Calculated properties

AuAlSe2 (I-42d) | LDA | volume: 23 Å³ per atom
HfWCu (P4/nmm) | r2SCAN | volume: 16 Å³ per atom
Pd₆In₃Ti₂Ga (Cmmm) | SevenNet-l3i5 (machine-learned potential) | volume: 17 Å³ per atom
LaAlSeS (Pm), -1.6% biaxial strain in the (001) plane | LDA | volume: 22 Å³ per atom
CsCuSe (Cmcm) | r2SCAN | volume: 41 Å³ per atom
double perovskite Ba₂ScSbO₆, (001)-plane biaxial strain: +1.5% | optB88-vdW | volume: 15 Å³ per atom
Na3LuBr6 (R3) | r2SCAN+SOC | volume: 30 Å³ per atom
Cs₂AsF₅ (I4mm) | rSCAN | volume: 22 Å³ per atom
PbBiO2F (P21/m) | PBEsol | volume: 18 Å³ per atom
Re₃Ag (Cmmm) | vdW-DF-cx | volume: 15 Å³ per atom
SnSiGe₂ (Pmm2), under 3 GPa pressure | r2SCAN | volume: 24 Å³ per atom
YIn3O6 (R3) | r2SCAN | volume: 13 Å³ per atom
Rh₄Bi₄SeS₃ (R3) | PBEsol | volume: 19 Å³ per atom
InGaAsP (P-4m2) | SOGGA11-X | volume: 24 Å³ per atom
rock-salt CaO (Fm3̄m) | PET-OMat-S+D3(BJ) (machine-learned potential) | volume: 14 Å³ per atom; vs experiment: volume 13.91 Å³/atom (diffraction)
HfZrS₃Se (Pm) | rVV10 | volume: 24 Å³ per atom
Hf3S2Se2Te2 (C2/m) | SCAN+rVV10 | volume: 27 Å³ per atom
Si₆C₃SnGe₂ (Fmm2) | HSE06 | volume: 17 Å³ per atom
SnO2 (Pnma) | r2SCAN | volume: 12 Å³ per atom; vs experiment: SnO2 (P42/mnm): volume 11.91 Å³/atom (diffraction)
MnPtNi₄ (Cmmm), ε_[100] = +1.5%, uniaxial | HSE12s | volume: 14 Å³ per atom
Ca₃In₂O₆ (I4/mmm) | MACE-MPA-0 (machine-learned potential) | volume: 15 Å³ per atom
MgCu₂GeTe₄ (I4̄2m), under 2 GPa pressure | optPBE-vdW | volume: 28 Å³ per atom
Ti₂PdN (P6₃/mmc) | r2SCAN | volume: 13 Å³ per atom
MgZn₃Se₂STe (Pm) | r2SCAN | volume: 24 Å³ per atom